formula, symmetry, case, theory, mean atomic volume [Å³/atom], experiment
F4 Zr1, "Cmcm, no. 63", NM calculation, r2SCAN+rVV10, 13, "F4 Zr1 (P42/m): volume 12.04 Å³/atom (293 K, diffraction)"
Fe2O2(OH)2·H2O, "P2_1, no. 4", -, r2SCAN+U+rVV10, 8, -
As2 Co2 O7, "P3, no. 143", -, r2SCAN+U, 14, "As2 Co2 O7 (P-1): volume 11.81 Å³/atom (295 K, diffraction)"
Ca1 Ge2 Mg1, "Pnma, no. 62", -, DFT-r2SCAN, 22, -
Ni3 O5 Ti1, "P-1, no. 2", -, r2SCAN+U, 10, -
Ga1 Mn1 Si1, "P4/mmm, no. 123", -, DFT-r2SCAN, 14, -
Zn2ZrO4, Pnnm, -, DFT-r2SCAN, 12, -
Ir1 O6 Pt2, "P2_1/c, no. 14", -, DFT-r2SCAN, 11, -
La1 Mo3 N5, "P2_1, no. 4", -, DFT-r2SCAN, 12, -
I2 Sr1, "Pbca, no. 61", -, r2SCAN+rVV10, 41, volume 41.18 Å³/atom (diffraction)
Cs1 In1 Po2, "I4/mcm, no. 140", -, r2SCAN+rVV10, 41, -
Mg3 O5 Sr2, "C2/m, no. 12", -, DFT-r2SCAN, 12, -